At the r2SCAN+rVV10 level, the point defect Cl_{O} in anhydrous sodium sulfate-V (site fraction 1/16) (remark: doubtful: it includes the strain energy of another functional's geometry) shows a substitution energy E_sub of 3.09 eV.
At the GGA-PBEsol level, a neutral Si-on-Pd antisite (site 1 of 2) in Pt3PdSi2 (Amm2) (36-atom cell) shows a mean outward displacement of first-shell atoms from the defect site of 0.026 Å and a maximum host-atom displacement of 0.259 Å.
At the optB88-vdW level, a two-dimensional (2D) nanosheet of SbScSeTe₂ (Cm, monoclinic) (thickness 1 layer) (remark: doubtful) shows a CBM depth below vacuum of 4.76 eV.
According to GGA-PBEsol, the (1 0 0) face of anatase titania (I4₁/amd, tetragonal) (5.7-Å-thick slab) has a calculated energy gap of 2.13 eV. Experimentally, bulk TiO2 (anatase, I41/amd) has a band gap of 3.2 eV.
At the GGA-PBEsol level, a two-dimensional (2D) nanosheet of MoSe₂Te₂W shows an ionization potential (IP) of 4.96 eV.
At the PET-OMat-S (machine-learned potential) level, GeHfSi₃Ti (C2, monoclinic) shows a heat of formation of -0.45 eV per atom.
According to r2SCAN meta-GGA, the neutral point defect Teᵢ in CdTe₂Zn (R3m, rhombohedral) (28-atom simulation cell, with respect to the elemental phases) has a formation energy of 1.74 eV.
At the revPBE+D3(BJ) level, the (1 1 0) face of Ag₂CdLi (Fm-3m, cubic) (4.7-Å-thick slab) (remark: doubtful) shows a near-Fermi-level density of states (DOS, window half-width ≈ 0.2 eV) of 0.383 states/eV per atom.
At the GGA-PBEsol level, Ag2Al5 (R-3m) shows an a of 2.885 Å and a unit cell dimension c of 47.37 Å.
According to MACE-MPA-0 (machine-learned potential), CdMnO₇V₂ (C2, monoclinic) has a polycrystalline shear wave velocity of 2.612 km s⁻¹ and a Debye temperature from elastic constants of 361.4 K.
According to PBE+D2, cubic antiperovskite Ca3GeO (Pm-3m) has a calculated energy gap of 0.00 eV. In the lab, Ca3GeO (Imma) shows an optical gap of 0.8 eV (from a Tauc plot for a direct gap, at room temperature, by diffuse reflectance, on a pressed powder).
According to PW91, a thin film exposing the (0001) face of VSi₂ (vanadium disilicide) (t ≈ 8 Å, outermost V atoms replaced with W) has a near-Fermi-level density of states (DOS, window half-width ≈ 0.2 eV) of 0.565 states/eV per atom.